Simulation summary

CsNiScF6 (Imma) | r2SCAN+U | mean spins with what they induce (Ni) 2 μB
LaMg₂AuIn (I4mm) | r²SCAN | electrons per atom (filled shells, La 5d) 2.2 | band centre from the Fermi level (filled shells, La 5d) -1.78 eV | electrons per atom (filled shells, La 4f) 0.1 | band centre from the Fermi level (filled shells, La 4f) -1.26 eV | electrons per atom (filled shells, Au 5d) 9.7 | band centre from the Fermi level (filled shells, Au 5d) -4.86 eV
Sr₃HfRuO₇ (I4mm) | r²SCAN | mean spins with what they induce (Ru) 2.06 μB
K₂LaBiTe₄ (P2/m) | r2SCAN+rVV10 | formation energy -1.23 eV/atom
MnRhSn (P6₃/mmc) | r²SCAN | log moment slope with log volume 0.34 | hydrostatic bulk modulus 138 GPa
AuIr₅S₈ (F4̄3m) | r²SCAN | mean Bader charge (Au) 0.21 e | mean Bader charge (Ir) 0.55 e | mean Bader charge (S) -0.37 e
KAlP₂S₆ (Fdd2) | r2SCAN+rVV10 | electron mass (along c) 0.41 m_e | electron mass (along a) 1.1 m_e | electron mass (along b) 1.4 m_e
Ba₄InTaO₈ (Cmmm) | r²SCAN | shear modulus 53.1 GPa | Young's modulus 137 GPa | Poisson ratio 0.29 | density 6.97 g/cm³ | hydrostatic bulk modulus 111 GPa | universal anisotropy index 0.13
TlIrF₆ (R3̄m) | r²SCAN | sizes of spin moments (with spin-orbit coupling, Ir) 0.77 μB
C20H22Br2N2O2 (P-1) | HSE | theoretical band gap 3.23 eV
In15SnBi4 (P4/mmm) | r2SCAN+rVV10 | formation energy 0.04 eV/atom
C₆H₁₅NO₂ (P1̄) | r2SCAN+rVV10 | hydrostatic bulk modulus 11.1 GPa
Na₂LiTlBr₄ (Cmcm) | r2SCAN+rVV10 | volume 27.5 Å³/atom
BiHg₄S₂Cl₅ (P2₁) | r2SCAN shifted to the HSE06 gap with spin–orbit coupling | theoretical onset above band gap 0.00 eV | onset of direct absorption at 10 per μm 3.54 eV | direct absorption at 589 nm 0.00 per μm | efficiency of an ideal solar cell 0.5 μm thick by direct absorption 9.2 %
MgCo₂V₂O₈ (Pm) | r2SCAN+U | mean Bader charge (Mg) 1.75 e | mean Bader charge (Co) 1.48 e | mean Bader charge (V) 2.26 e | mean Bader charge (O) -1.15 e
PrAgSb₂ (P4/nmm) | r2SCAN+rVV10 | volume 25.7 Å³/atom
Li₃Mn₄PaO₁₂ (Im3̄) | HSE | sizes of the largest moments within atomic spheres (Mn) 2.60 μB
HfTaNb (I4mm) | r²SCAN (remark: metallic, and in good metals electrons carry most of the heat) | electronic thermal conductivity by Wiedemann Franz at 300 K 17 W/(m K) | bulk over shear modulus 3.05 | longitudinal sound speed 4.02 km/s | transverse sound speed 1.92 km/s | mean sound speed 2.16 km/s | Debye temperature 239 K | minimum lattice thermal conductivity 0.60 W/(m K); vs experiment: HfTaNb (alloy, Im-3m): Debye temperature = 189 K (calorimetric, relaxation calorimetry)
Ba₄CePu₃O₁₂ (Cm) | r2SCAN+U | net magnetic moment 0.60 μB/atom
Mg2FeRh5Si2 (P4/mbm) | r²SCAN | formation energy -0.64 eV/atom
TlYSeS (P6₃mc) | r2SCAN+rVV10 | distance to the next valence band 0.79 eV
Ba₆Sn₂OS (Fm3̄m) | r2SCAN+rVV10 | states at the Fermi level 0.020 per eV per atom
C18H14N2 (C2/c) | r2SCAN+rVV10 | formation energy 0.06 eV/atom
CuCr₃O₈ (C2/m) | r2SCAN+U | magnetisation 0.25 T